Calculated properties

InAlAsSb in P3m1 | DFT-LDA (remark: doubtful: the gap is so narrow that the bands may be crossed or inverted) | calculated lowest direct bandgap: 0.053 eV
HfSiC2 in P3m1 | DFT-LDA | calculated lowest direct bandgap: 1.162 eV
LaAlO3 in R3m, on the lattice of InAlO3 | mBJ | calculated lowest direct bandgap: 4.461 eV [lab value: unstrained LaAlO3 (perovskite, R-3c): band gap 5.6 eV]
tetragonal PbSnO3 (lead metastannate) in I4/m, -2% (001) biaxial strain | DFT (PBEsol) | calculated lowest direct bandgap: 1.682 eV [lab value: unstrained PbSnO3 (Fd-3m): band gap 2.8 eV (powder, UV-vis diffuse reflectance)]
orthorhombic SrZrO3 (SZO) in Amm2, 1.5 GPa | HSE03 | calculated lowest direct bandgap: 5.140 eV
cubic Mg3P2 (magnesium phosphide) in Pn-3m, +1.5% (111) biaxial strain | HSE06@PBE | calculated lowest direct bandgap: 1.774 eV [lab value: unstrained Mg3P2 (Ia-3): band gap 1.6 eV (approximate value)]
SnS2 (tin disulfide), sheet | HSEsol | calculated lowest direct bandgap: 2.593 eV
cubic WO3 (tungsten(VI) oxide) in Pm-3m | GW (G0W0@PBE) | calculated lowest direct bandgap: 2.001 eV [lab value: WO3 (P21/c): smallest direct gap 3.5 eV (direct optical gap, photoelectrochemical)]
rhombohedral yttrium thallium oxide (YTlO3) in R32 | HSEsol | calculated lowest direct bandgap: 2.386 eV
MgZn5O6 in P3m1 | GLLB-SC | calculated lowest direct bandgap: 2.625 eV
β-tin nitride, ε_biax = +2% in the (11-20) plane, all other strains zero | DFT-LDA | calculated lowest direct bandgap: 0.349 eV [lab value: unstrained Sn3N4 (γ, spinel, Fd-3m): band gap 1.6 eV (direct, approximate)]
trigonal scandium lutetium oxide (ScLuO3) in P3m1 | DFT-LDA | calculated lowest direct bandgap: 3.808 eV